First-principles data

| Formula | Space group | Case | lab value | Method | Remark | Result |
|---|---|---|---|---|---|---|
| ordered In0.25Al0.75N | No. 8 | +3% [010] uniaxial strain, lateral dimensions fixed | - | r2SCAN meta-GGA | - | hole eff. mass (directional harmonic avg.) 1.431 m0; strain energy 10.36 meV/atom; uniaxial stress σ (positive in tension) 9.572 GPa |
| Cd4ZnTe5 | Cm | -0.5% biaxial strain in the (001) plane | - | Stillinger-Weber (force field) | - | atomic volume 32.6 Å3/atom |
| AuCu2Sn | No. 38 | - | - | DFT (PBE) | - | a 4.354 Å; b 5.946 Å; unit-cell parameter c 10.24 Å; density 11.10 g/cm^3; average nearest-neighbor distance ⟨d_NN⟩ 2.714 Å; shortest Sn nearest-neighbour distance 2.775 Å |
| BeZnSeTe | No. 160 | - | - | DFT (PBEsol) | - | theoretical minimum direct band gap 1.241 eV |
| Ru5Pt3 | No. 187 | (0001) biaxial strain, ε = +1.6% | - | DFT (PBEsol) | - | D(E) averaged from about 0.2 eV below to about 0.2 eV above E_F 1.138 states/eV per atom; strain energy 12.24 meV/atom; avg. in-plane stress (+ = tension) 8.550 GPa |
| BiSbSe3 | No. 71 | - | - | TPSS | doubtful: it includes the strain energy of another functional's geometry | E_form -0.11 eV/atom |
| Nd2YCo6Pb3 | No. 194 | - | - | DFT (PBE) | - | a 5.570 Å; unit-cell parameter c 16.62 Å |
| Cs2Co3TiF12 | C2/m | - | - | r2SCAN meta-GGA | - | net magnetic moment μ 0.16 μ_B/atom |
| calcium titanium trioxide (CaTiO3) | No. 160 | - | CaTiO3 (orthorhombic, Pnma): band gap = 3.6 eV | r2SCAN meta-GGA | - | theoretical energy gap 2.61 eV |
| chalcopyrite silver gallium disulfide | No. 122 | (001) biaxial strain, ε = +2% | - | DFT-LDA | - | strain perpendicular to the (001) plane -3.021 % |
| LaAlO3 | I4/mcm | +2% uniaxial strain along [001] | unstrained LaAlO3 (Pm-3m): volume = 11.11 Å³/atom (diffraction) | PET-MAD-S 1.6 (machine-learned potential) | - | atomic volume 10.9 Å3/atom |
| black arsenic | - | +3% [001] uniaxial strain, lateral dimensions fixed | - | r2SCAN meta-GGA | - | D(E) averaged from about 0.2 eV below to about 0.2 eV above E_F 0.026 states/eV per atom |